Relaxed structures from a DFT study of GaAs (F-43m) with Sc on 3.12% of the Ga sites (6.9×10²⁰ cm⁻³); periodic array of neutral dopants, at the undoped r2SCAN lattice

They can include metastable forms, forms that only their symmetry keeps from distorting, and reference structures, such as a clean host or a free molecule. Many lattices were held, and may come from another functional.

A doped cell (32 As, 31 Ga and 1 Sc atoms), relaxed in r2SCAN on the undoped crystal's lattice:
64
Lattice="11.336 0 0 0 11.336 0 0 0 11.336" pbc="T T T"
Sc -0.001 0 0
Ga 2.861 2.859 0.006
Ga 5.67 5.665 0
Ga 8.476 8.474 0.005
As 7.087 1.414 1.415
As 9.92 4.248 1.415
As 4.268 4.264 1.421
As 1.419 7.084 1.416
As 7.072 7.068 1.42
As 4.251 9.917 1.416
As 1.494 1.492 1.494
As 9.843 9.84 1.494
Ga 5.674 2.831 2.832
Ga 2.836 5.669 2.832
Ga 8.504 5.662 2.832
Ga 5.666 8.5 2.832
Ga 2.863 0.005 2.86
Ga 0.008 2.86 2.862
Ga 11.331 8.472 2.861
Ga 8.474 11.326 2.861
As 9.921 1.413 4.248
As 7.087 4.249 4.25
As 4.252 7.084 4.25
As 1.419 9.917 4.249
As 4.269 1.421 4.265
As 1.425 4.265 4.266
As 9.914 7.067 4.265
As 7.071 9.909 4.267
Ga 5.671 -0.001 5.665
Ga 2.836 2.831 5.671
Ga 8.505 2.83 5.661
Ga 0.001 5.665 5.665
Ga 5.669 5.666 5.667
Ga 2.835 8.5 5.664
Ga 8.505 8.5 5.672
Ga 0.002 11.333 5.667
As 1.417 1.416 7.084
As 7.071 1.421 7.068
As 4.252 4.249 7.083
As 9.915 4.264 7.067
As 1.423 7.065 7.067
As 7.086 7.084 7.085
As 4.269 9.914 7.066
As 9.921 9.917 7.086
Ga 8.476 0.005 8.474
Ga 5.665 2.831 8.501
Ga 11.33 2.86 8.474
Ga 2.835 5.663 8.501
Ga 8.505 5.67 8.501
Ga 0.009 8.473 8.474
Ga 5.671 8.5 8.5
Ga 2.862 11.327 8.473
As 9.842 1.493 9.841
As 1.495 9.842 9.842
As 4.25 1.415 9.918
As 1.418 4.248 9.917
As 7.07 4.266 9.911
As 4.27 7.066 9.914
As 9.92 7.085 9.919
As 7.086 9.917 9.917
Ga 8.474 2.861 11.327
Ga 0.002 5.666 11.335
Ga 2.863 8.473 11.327
Ga 5.668 11.333 11.334
